Simulation summary

ZrTaC₂ [P4/mmm, no. 123] was studied in revPBE, where its density of electronic states g(E) within roughly 0.2 eV on either side of the Fermi level equals 0.287 states/eV per atom and its average electron speed at the Fermi level equals 7.447 10⁵ m/s.

Within DFT (PBEsol), C14 Laves phase TiFe₂ [P6₃/mmc, no. 194] is found to have a density of electronic states g(E) within roughly 0.4 eV on either side of the Fermi level of 1.303 states/eV per atom, an electron spin polarization in an energy window around EF of -9.97 % and a maximum atom-resolved spin moment of 0.872 Bohr magnetons. In experiments on it, the ordered moment is 1.4 μB (for Fe, the largest, on the 6h site, at 4 K).

Within DFT (PBE), L12 Pt3Pb [Pm-3m] is found to have a density of electronic states g(E) within roughly 0.2 eV on either side of the Fermi level of 0.288 states/eV per atom, an average electron speed at the Fermi level of 2.923 10⁵ m/s, an arithmetic mean of the Voigt and Reuss shear moduli of 44.55 GPa, a VRH-averaged elastic modulus E of 123.1 GPa, an elastic constant C11 of 216.8 GPa and an elastic constant C12 of 150.6 GPa.

ZnNiO₂ [R-3m, no. 166] was studied in DFT (PBEsol), where its cell volume per atom equals 9.3 Å3/atom.

Within vdW-DF-cx, TiCu [P-6m2, no. 187] is found to have a lowest ω_opt(Γ) (< 0 if imaginary) of 111.6 cm^-1.

Within PET-OMat-S (machine-learned potential), Cs2CrS2 [Ibam] is found to have a formation enthalpy of -0.86 eV/atom.

PbSrHfSnO6 [Pmmm] (at 12 GPa) was studied in vdW-DF-cx, where its effective mass of electrons equals 0.50 m_0.

Within DFT (PBE), TaSi2CGe2 [P3m1] is found to have a density of electronic states g(E) within roughly 0.2 eV on either side of the Fermi level of 0.340 states/eV per atom.

Sc₂GaN₃ [I4/mmm, no. 139] (uniaxial strain ε = -3.6% along [001]) was studied in DFT (PBE), where its cell volume per atom equals 11.0 Å3/atom.

GeCP₂H₅I₃ [Amm2, no. 38] was studied in PBE+D3(BJ) (remark: doubtful: it includes the strain energy of another functional's geometry), where its formation enthalpy equals 0.03 eV/atom.

IGZO (InGaZnO₄) [R3m, no. 160] was studied in DFT (PBEsol) (remark: doubtful), where its hole effective mass mh* harmonically averaged over directions equals 1.048 m_0.

Cd₃Zn₂O₅ [R-3m, no. 166] was studied in DFT (PBEsol), where its formation enthalpy equals -1.15 eV/atom.

Ti2CSn MAX phase [P63/mmc] (+1.6% biaxial strain in the (0001) plane, other dimensions held) was studied in DFT (PBEsol) (remark: without LO-TO splitting), where its highest-frequency Γ mode without LO–TO splitting equals 603 cm^-1.

Within DFT (PBE), InScNP [P3m1, no. 156] (ε_biax = +2.25% in the (0001) plane, all other strains zero) (remark: doubtful) is found to have a static relative permittivity of 17.2.

Within DFT (PBEsol), HgBeS₂ [P4/mmm, no. 123] is found to have a density of electronic states g(E) within roughly 0.2 eV on either side of the Fermi level of 0.249 states/eV per atom and an average electron speed at the Fermi level of 6.754 10⁵ m/s.

LiAg₂CrO₃ [P4₂/mnm, no. 136] was studied in r2SCAN meta-GGA, where its net magnetization equals 0.00 μ_B/atom.

Within DFT (PBEsol), MgCdS₂ [R-3m, no. 166] (ε_biax = +1.5% in the (0001) plane, all other strains zero) is found to have an effective mass of electrons of 0.28 m_0.

Within revPBE, KScPb2O6 [Amm2] (at 12 GPa) (remark: doubtful: the gap is so narrow that the bands may be crossed or inverted) is found to have a computed Eg^dir of 1.011 eV.

Y2Al2GeSi [Amm2] (at 16 GPa) was studied in PET-OMAD-S (machine-learned potential), where its cell volume per atom equals 16.9 Å3/atom.

cubic titanium disulfide (P = 2 GPa) was studied in GFN1-xTB (tight binding) (remark: without LO-TO splitting), where its highest-frequency Γ mode without LO–TO splitting equals 350 cm^-1.

Y₂Sc₃AlN₆ [Cm, no. 8] was studied in r2SCAN meta-GGA, where its effective mass of electrons equals 0.27 m_0.

Ge₂Au₂Te₅ [P-3m1, no. 164] was studied in rVV10 (remark: doubtful), where its density of electronic states g(E) within roughly 0.2 eV on either side of the Fermi level equals 0.438 states/eV per atom.

Within PET-OMAD-S (machine-learned potential), AlGa₃As₄ [Cm, no. 8] (Cm ordering, 46% unlike pairs) is found to have a formation enthalpy of -0.33 eV/atom.

Within DFT (PBEsol), gamma-germanium nitride is found to have a lattice parameter a of 8.231 angstrom, a calculated density of 6.524 g cm⁻³, an average nearest-neighbour interatomic distance of 1.925 angstrom, a shortest N–neighbor distance in the first coordination shell of 1.898 angstrom and a longest N–X distance (X = first-shell neighbor) of 1.993 angstrom. In the lab, it shows a = 8.213 Å (γ, spinel) and a density of 6.57 g/cm³ (γ, spinel).